- FeAu$_2$Be (#99): DFT-PBE formation energy -0.09 eV per atom
- Fe3Se5S (Pmn21): DFT-r2SCAN formation energy -0.32 eV per atom
- CoO (P63mc): r2SCAN+U formation energy -1.23 eV per atom; vs experiment: CoO (cubic, Fm-3m): formation enthalpy = -239.3 kJ/mol (298 K)
- UMoB$_4$ (#55): DFT-r2SCAN formation energy -0.57 eV per atom
- RbRu$_3$O$_5$N (#11): r2SCAN+rVV10 formation energy -1.03 eV per atom
- CsVF$_3$ (#194): PBE+U formation energy -3.02 eV per atom
- SrCr$_3$O$_4$ (#223): DFT-r2SCAN formation energy -2.19 eV per atom
- K$_2$BC$_3$N$_3$ (#43): DFT-r2SCAN formation energy -0.29 eV per atom
- Ca$_2$IrO$_4$ (#55): DFT-r2SCAN formation energy -2.26 eV per atom
- Eu$_4$MnS$_5$ (#87): DFT-PBE formation energy -1.81 eV per atom
- GdMgAu$_2$ (#123): DFT-PBE formation energy -0.66 eV per atom
- ScTeBr (#59): r2SCAN+D4 formation energy -1.66 eV per atom
- K2S (Fm-3m): HSEsol formation energy -1.17 eV per atom; vs experiment: formation enthalpy = -1.3 eV/atom (298 K)
- TlLaSe$_2$ (#227): r2SCAN+rVV10 formation energy -1.64 eV per atom
- BaCuP (P63/mmc): DFT-r2SCAN formation energy -0.89 eV per atom
- Cr2S3 (Pnma): DFT-r2SCAN formation energy -1.00 eV per atom; vs experiment: Cr2S3 (phase not stated): formation enthalpy = -432.3 kJ/mol (298.15 K)
- NiH$_3$AsO$_6$ (#173): r2SCAN+rVV10 formation energy -1.08 eV per atom
- NiCoO$_2$(OH)$_2$ (#1): r2SCAN+U+rVV10 formation energy -1.08 eV per atom
- V3O2N2H (P-6m2): DFT-PBE formation energy -1.40 eV per atom
- P2Br3Cl4 (P-1): r2SCAN+D4 formation energy -0.62 eV per atom
- Dy4Te3S4 (C2/m): DFT-r2SCAN formation energy -1.99 eV per atom
- Cu$_4$Fe$_3$O$_{12}$ (#204): r2SCAN+U formation energy -0.81 eV per atom
- MgAl$_2$B$_6$ (#191), spin polarisation off: DFT-PBE formation energy -0.11 eV per atom
- zinc-blende CdS (F-43m): DFT-r2SCAN formation energy -0.81 eV per atom; vs experiment: formation enthalpy = -148 kJ/mol (give or take 0.022, at 298 K, by oxide melt solution calorimetry)